Computed values

revPBE predicts that ordered Mg₀.₅Zn₀.₅O (space group Cmmm) (initial structure: Cmmm, form 1) has a calculated VBM–CBM gap of 2.18 eV. As measured, Mg0.5Zn0.5O (alloy) has a band gap of 4.5 eV (film, metastable solid solution). LDA gives Cu3Ag3Sn2 (space group Pmm2) (-1% biaxial strain in the (001) plane) a calculated VBM–CBM gap of 0.00 eV. HSE predicts that TiSiN₂O (space group P2₁) has a calculated VBM–CBM gap of 3.76 eV. rSCAN predicts that 1T-SnSSe has a calculated VBM–CBM gap of 1.03 eV. In the lab, SnSSe (alloy, P-3m1) shows a band gap of 1.59 eV (nanostructure, diffuse reflectance). GGA-PBE predicts that TiWO4 (space group Cmmm) (+1.2% biaxial strain in the (001) plane) has a calculated VBM–CBM gap of 0.00 eV. r²SCAN predicts that ordered Mg₀.₂₅Cd₀.₅Hg₀.₂₅S (space group P1) (ordering with P1 symmetry, 67% of pairs unlike) has a calculated VBM–CBM gap of 1.66 eV. GGA-PBE gives ilmenite-type zinc metagermanate a calculated VBM–CBM gap of 2.09 eV. PBE0@PBE gives SnC (tin carbide) (space group P3m1) (external pressure of 4.5 GPa) a calculated VBM–CBM gap of 2.21 eV. HSE gives ordered Cd₀.₅Hg₀.₅S₀.₅Te₀.₅ (space group P3m1) (+2.4% [0001] uniaxial strain) a calculated VBM–CBM gap of 0.25 eV. LAK predicts that AlCuNb₂ (space group Pmmm) (under biaxial strain of +1% in the (001) plane, other dimensions fixed) has a calculated VBM–CBM gap of 0.00 eV. GGA-PBEsol gives ordered Ta₀.₅Nb₀.₅N (space group P2/m) a calculated VBM–CBM gap of 0.00 eV. PBE0 predicts that InF₃ (indium fluoride) (space group Pm3̄m) has a calculated VBM–CBM gap of 6.63 eV. Experiment gives InF3 (R-3c) a band gap of 8.2 eV.